First-principles data

Q: What does CAM-B3LYP give for CdAgNaS2 (P3m1)?
A: The theoretical VBM–CBM gap is 3.66 eV.

Task: estimate the DFT (PBEsol) result for americium triiodide (P63/m).
Answer: a-axis lattice constant 8.786 Å, lattice constant c 4.325 Å, density ρ 7.165 g/cc, average nearest-neighbor distance 3.165 Å and mean Am–neighbor distance (9 nearest neighbors) 3.277 Å
In experiments on AmI3 (orthorhombic, Cmcm), the density is 6.9 g/cm³ (298 K).

Task: estimate the r2SCAN meta-GGA result for CaMg2InO (P4/mmm).
Answer: atomic volume 18.5 Å^3/atom

Q: What does DFT (PBEsol) give for ordered Rb0.5K0.5NbO3 (Amm2) ((2+2) SL)?
A: The CBM effective mass is 0.51 m_0.

Q: What does AFQMC give for cubic CaGeO3 perovskite (Pm-3m)?
A: The cohesive energy (E_coh) is 5.291 eV/atom.

Task: estimate the MACE-MPA-0 (machine-learned potential) result for Cr2NiB2 (Immm).
Answer: θ_D from elastic constants 788.2 K

Q: What does MACE-MPA-0 (machine-learned potential) give for SnPdCu (I4/mmm)?
A: The ΔH_f is -0.28 eV/atom.

Q: What does EAM (force field) give for Pd3CoFe (R3m)?
A: The polycrystalline shear modulus in the Voigt-Reuss-Hill approximation is 58.29 GPa, the Hill-averaged Young's modulus is 158.3 GPa, the C11 is 287.2 GPa, the C12 is 148.4 GPa, the C13 is 126.7 GPa and the C33 is 298.3 GPa.

Task: estimate the rMS-RPBEl result for Pt6SnPb (Fm-3m) (1 + 1 superlattice) (remark: doubtful: it includes the strain energy of another functional's geometry).
Answer: ΔH_f -0.21 eV/atom

Task: estimate the r2SCAN meta-GGA result for GaYSiGe (P4/mmm) ((1+1) SL).
Answer: atomic volume 19.0 Å^3/atom

Task: estimate the r2SCAN meta-GGA result for CuCNS (P63mc).
Answer: ΔH_f 0.08 eV/atom

Q: What does DFT (PBEsol) give for Cu2PbO3 (Pmmn)?
A: The v_t (polycrystal) is 1.663 km s⁻¹ and the θ_D from elastic constants is 230.8 K.

Q: What does HSE06 hybrid DFT give for V2Rh (C2/m)?
A: The DOS within ~0.4 eV of E_F is 0.622 states/eV per atom.

Task: estimate the HSE06 hybrid DFT result for SrCaF4 (P4/mmm) (1 + 1 superlattice).
Answer: theoretical VBM–CBM gap 9.00 eV

Task: estimate the PET-OMat-S (machine-learned potential) result for L12 Co3Nb.
Answer: ΔH_f -0.15 eV/atom
As measured, Co3Nb (phase not stated) has a formation enthalpy of -14.1 kcal/mol, or -0.153 eV/atom (298 K).

Task: estimate the PBEsol+DMFT result for a freestanding sheet of Ga2Mn2Se5 (bilayer, parallel stacking, Se over Se).
Answer: largest persistent d-electron local moment in the paramagnet 4.478 μB and largest unscreened (instantaneous) d-shell local moment 4.523 μB

Task: estimate the MACE-MPA-0 (machine-learned potential) result for PbSnRh (Pba2) ((2+2) SL).
Answer: bulk modulus 80 GPa

Q: What does PBE0 give for Rb2InGaAs2H2 (P3m1) (2 + 2 superlattice)?
A: The theoretical VBM–CBM gap is 1.72 eV.

Q: What does r2SCAN meta-GGA give for chromium phosphide (P63/mmc)?
A: The atomic volume is 12.2 Å^3/atom.
When CrP (Pnma) is measured, the volume is 12.47 Å³/atom (diffraction).

Q: What does rev-vdW-DF2 give for GeSeS (Pmmn) ((4+4) SL)?
A: The theoretical VBM–CBM gap is 0.00 eV.

Q: What does DFT (PBEsol) give for Ti2TaNb (Pmm2) (1 + 1 superlattice)?
A: The atomic volume is 17.0 Å^3/atom.

Task: estimate the MACE-MPA-0+D3(BJ) (machine-learned potential) result for Lu2H2ClI3 (P3m1).
Answer: atomic volume 23.1 Å^3/atom

Task: estimate the PBEsol+SOC result for Nb2Fe (I4/mmm).
Answer: DOS within ~0.4 eV of E_F 0.939 states/eV per atom, largest on-site spin moment 1.083 μB and maximum magnitude of the site-projected orbital moment 0.034 μB

Q: What does PET-OMAD-S (machine-learned potential) give for NbTaTi2C3 (P21/m) ((2+2) SL)?
A: The atomic volume is 11.8 Å^3/atom.